Calculated properties

NbN [Fm-3m], at 9 GPa | AM05 | volume 10 Å³/atom [observed: NbN (Fm-3m) at ambient pressure: volume = 10.50 Å³/atom (diffraction)]
B2NAs [P3m1] | DFT-PBE | volume 10 Å³/atom
cerium strontium lead oxide Ce2SrPbO6 [R3] | MACE-MPA-0 (machine-learned potential) | volume 17 Å³/atom
magnesium nickel iron oxide MgNiFe4O8 [R3m], biaxial ε∥ = -0.8%, (0001) plane | DFT-PBEsol (remark: not the ground state; doubtful: the cells may be in different spin or electronic states, so their differences needn't come from the stated change) | volume 10 Å³/atom
sodium cesium scandium fluoride Na2CsScF6 [I4/m] | PET-MAD-S 1.6+D3(BJ) (machine-learned potential) | volume 18 Å³/atom
hafnium zirconium niobium nitride HfZrNbN3 [P-3m1] | DFT-PBE | volume 11 Å³/atom
strontium aluminum titanium oxide SrAl2TiO6 [R32] | SevenNet-l3i5 (machine-learned potential) | volume 10 Å³/atom
Sn3SiC2 [P3m1], biaxial ε∥ = +1.2%, (0001) plane | rVV10 | volume 20 Å³/atom
gallium aluminum antimonide Ga3AlSb4 [Pmm2] | DFT-r2SCAN | volume 29 Å³/atom
hexagonal-diamond Ge [P63/mmc] | GFN1-xTB (tight binding) | volume 24 Å³/atom [observed: Ge (Fd-3m): volume = 22.63 Å³/atom (298 K, diffraction)]
intermetallic PtAuSn8 [C222], biaxial ε∥ = -1.2%, (010) plane | PET-OMAD-S (machine-learned potential) | volume 24 Å³/atom
cesium thallium hafnium fluoride CsTlHfF6 [P3m1] | DFT-PBE | volume 20 Å³/atom